| Crystal | Symmetry | Case | Theory | Remark | Result | expt. |
|---|---|---|---|---|---|---|
| antiperovskite CdCNi3 | - | - | GGA-PBEsol | doubtful | N(E) within ~0.4 eV of E_F 0.658 states/eV per atom | - |
| WVS2Te2 | P3m1 | - | LDA | - | N(E) within ~0.4 eV of E_F 0.405 states/eV per atom; spin polarization near the Fermi level -17.73 %; max. atomic spin moment m_s 0.512 Bohr magnetons | - |
| HfZrV2Si2Ge2 | Pmm2 | 1 + 1 superlattice | GGA-PBEsol | - | N(E) within ~0.4 eV of E_F 0.790 states/eV per atom | - |
| Hf2CN | P4/nmm | 2 + 2 superlattice | vdW-DF-cx | - | N(E) within ~0.4 eV of E_F 0.194 states/eV per atom | - |
| Ta4MoWCo2 | P4/mmm | 1 + 1 superlattice | PW91 | - | N(E) within ~0.4 eV of E_F 0.692 states/eV per atom; spin polarization near the Fermi level 24.58 %; max. atomic spin moment m_s 1.047 Bohr magnetons | - |
| SnPbP2 | P2/m | 1/1 SL | GGA-PBE | - | N(E) within ~0.4 eV of E_F 0.163 states/eV per atom | - |
| Al2AsP | Pmmn | 2/2 SL | GGA-PBEsol | - | N(E) within ~0.4 eV of E_F 0.319 states/eV per atom | - |
| Fe2MnNiB4 | Pm | 1/1 SL | r²SCAN | - | N(E) within ~0.4 eV of E_F 0.409 states/eV per atom; spin polarization near the Fermi level -23.73 %; max. atomic spin moment m_s 2.117 Bohr magnetons | - |
| NbWSe2S2 | P3m1 | 2/2 SL | PBE+D3(BJ) | doubtful | N(E) within ~0.4 eV of E_F 0.383 states/eV per atom | - |
| HfZrTi2Nb2N6 | P3m1 | 2 + 2 superlattice | GGA-PBEsol | - | N(E) within ~0.4 eV of E_F 0.387 states/eV per atom | - |
| CuAuAgIn | P4/mmm | 1/1 SL | GGA-PBE | - | N(E) within ~0.4 eV of E_F 0.277 states/eV per atom | - |
| TaNbW2Mo2 | Amm2 | 1/1 SL | LDA | - | N(E) within ~0.4 eV of E_F 0.501 states/eV per atom | - |
| NiCuAl | I4mm | - | SCAN | - | N(E) within ~0.4 eV of E_F 0.449 states/eV per atom | - |
| Pd2CoNiGe2Si2 | Pm | 2/2 SL | GGA-PBE | doubtful: the average over energy may be far from the value at the Fermi level itself, and can even change the other way | N(E) within ~0.4 eV of E_F 0.312 states/eV per atom | - |
| WGeSi | Cmcm | - | LDA | - | N(E) within ~0.4 eV of E_F 0.192 states/eV per atom | - |
| Hf3Zr3C2N2 | R-3 | 2 + 2 superlattice | GGA-PBE | - | N(E) within ~0.4 eV of E_F 0.580 states/eV per atom | - |
| La2Pt4AlGeSi2 | P21/m | 2 + 2 superlattice | GGA-PBE | - | N(E) within ~0.4 eV of E_F 0.502 states/eV per atom | - |
| Pt3PdSi4 | Pm | - | r²SCAN | - | N(E) within ~0.4 eV of E_F 0.233 states/eV per atom | - |
| ZrAlFe4 | F-43m | 1/1 SL | GGA-PBEsol | - | N(E) within ~0.4 eV of E_F 0.790 states/eV per atom; spin polarization near the Fermi level -3.27 %; max. atomic spin moment m_s 1.585 Bohr magnetons | - |
| MoReS2Se2 | Cm | - | rev-vdW-DF2 | - | N(E) within ~0.4 eV of E_F 0.410 states/eV per atom | - |
| WReSe4 | P-6m2 | - | PBE+D3(BJ) | - | N(E) within ~0.4 eV of E_F 0.482 states/eV per atom | - |
| TiNbTa2Si8 | C222 | 1/1 SL | GGA-PBE | - | N(E) within ~0.4 eV of E_F 0.324 states/eV per atom | - |
| TaZrNbN3 | P3m1 | - | r²SCAN | - | N(E) within ~0.4 eV of E_F 0.391 states/eV per atom | - |
| MoRe3 | P-6m2 | - | WC | - | N(E) within ~0.4 eV of E_F 1.003 states/eV per atom | - |
| HfZrS2TeSe | P3m1 | 4/4 SL | GGA-PBEsol | - | N(E) within ~0.4 eV of E_F 0.180 states/eV per atom | - |
| MoWB8 | Pmmm | 1/1 SL | r²SCAN | - | N(E) within ~0.4 eV of E_F 0.095 states/eV per atom | - |
| Ag5CuIn2 | Pmm2 | - | GGA-PBE | - | N(E) within ~0.4 eV of E_F 0.323 states/eV per atom | - |
| CoNiGeSi | Pmm2 | - | GGA-PBEsol | - | N(E) within ~0.4 eV of E_F 0.538 states/eV per atom | - |
| Cu2MnSnSe2S2 | P-421m | 2 + 2 superlattice | GGA-PBEsol | - | N(E) within ~0.4 eV of E_F 0.222 states/eV per atom; spin polarization near the Fermi level 12.33 %; max. atomic spin moment m_s 4.044 Bohr magnetons | - |
| HfZrC2 | P-6m2 | - | GGA-PBE | - | N(E) within ~0.4 eV of E_F 0.173 states/eV per atom | - |
| FeNiB2 | P21/m | 2 + 2 superlattice | GGA-PBEsol | doubtful: the average over energy may be far from the value at the Fermi level itself, and can even change the other way | N(E) within ~0.4 eV of E_F 0.477 states/eV per atom | - |
| cobalt metal | Fm-3m | - | PW91 | - | N(E) within ~0.4 eV of E_F 1.146 states/eV per atom; spin polarization near the Fermi level -67.64 %; max. atomic spin moment m_s 1.715 Bohr magnetons | Co (cubic close-packed (fcc), nanocrystalline, Fm-3m): ordered moment 1.8 μB (film, 21.6 nm, for Co, 300 K, SQUID magnetometry) |